compound, space group, case, method, computed energy band gap [eV], experiment
Cd2Mg6Pd, P-62m, -, r²SCAN, 0.00, -
BCl3H4Li4, P31c, -, HSE06, 7.68, -
S2Se2SnSr3, Cm, -, r²SCAN, 1.21, -
Cs2SrCdBr6, P21/c, -, r2SCAN+rVV10, 3.92, -
Li2Cd3SiAs4, I-42m, start: r²SCAN, GW (G0W0@r2SCAN), 0.65, -
KIO3, P21/m, -, r²SCAN, 3.62, "KIO3 (P1): optical gap 4.02 eV (single crystal, 298 K, optical absorption edge)"
Zn7Se5Br4, I-4m2, -, HSE06, 2.85, -
I3Sc, P63/mmc, -, HSE06, 2.41, -
PtB, P-3m1, -, PBEsol, 0.00, -
Cs2O7S2, Cm, -, r²SCAN, 5.95, -
Br7Nb3Se5, P21/m, -, HSE06, 1.89, -
Au2Ba3F4, I4/mmm, -, HSE06, 1.84, -
CMgN2, R-3m, start: r²SCAN, GW (G0W0@r2SCAN), 6.74, -
GaInMgTe4, I-4, start: r²SCAN, GW (G0W0@r2SCAN), 1.81, -
Cl3InSn, R3c, -, r2SCAN+rVV10, 3.22, -
Ga2Te3, Cc, -, GW (G0W0@r2SCAN), 1.60, Ga2Te3 (F-43m): band gap 1.1 eV (298 K)
CdK2Sb2Zn, Pmma, -, HSE06, 1.01, -
β-GaS, -, -, HSE06, 2.34, band gap 2.5 eV
CNOTl, Ima2, -, HSE06, 3.41, -
Na2PdCl4, P4/mmm, -, HSE06, 2.59, -
As2SnZn, P-4m2, -, r²SCAN, 0.12, As2SnZn (I-42d): band gap 0.75 eV
Bi2F5HgSn, P-1, no spin, r²SCAN, 1.01, -
HNa3Se2, R3c, -, HSE06, 2.87, -
Li2B3N3Br2, P321, -, HSE06, 5.05, -
BiBrI2, Immm, -, r2SCAN+rVV10, 1.36, -
Li2IrPt, Pmm2, -, r2SCAN+rVV10, 0.00, -
As7Cu3Ge4, R3, -, r²SCAN, 0.00, -
PtSe3Sr4, Pm-3m, -, HSE06 with spin-orbit coupling, 2.92, -
LiRbS2Zn, I-4m2, -, DD-r2SCANH with spin-orbit coupling, 4.67, -
AsNaSn, P63mc, -, HSE06, 0.64, "band gap 0.65 eV (powder, diffuse reflectance)"
CsBrCl4, P-1, -, HSE06, 3.64, -
CuRb2S4Ta, Fddd, -, DD-r2SCANH with spin-orbit coupling, 3.88, -